Computed values

formula, space group, case, method, volume per atom [Å³ per atom], measured
AuSn4InSb4, "P2, no. 3", under 1.5 GPa, WC, 26, -
C3H3BrN2O3, "P2_1/m, no. 11", -, r²SCAN+D3(BJ), 12, -
Mg2GeO4, Cmc21, -, HSE06 hybrid DFT, 9, Mg2GeO4 (Fd-3m): volume = 10.01 Å³/atom (diffraction)
CoNiPd4, "Amm2, no. 38", -, DFT (PBEsol), 13, -
Na2SiMoN4, "I-4, no. 82", -, r²SCAN-L, 13, -
Sc2GeSe, "P3m1, no. 156", -, OFR2, 21, -
RuNi3Ag3Al, "R3m, no. 160", -, r2SCAN meta-GGA, 14, -
LiGa2PSe2, I-4m2, -, r2SCAN meta-GGA, 22, -
gallium dibromide, "C2/m, no. 12", -, r²SCAN+rVV10, 31, -
WTa5Al2, "P-4m2, no. 115", -, DFT-LDA, 16, -
CaBeNH, "P3m1, no. 156", -, HSEsol, 10, -
Cd2Ru3O8, "C2/m, no. 12", -, MACE-MPA-0 (machine-learned potential), 13, -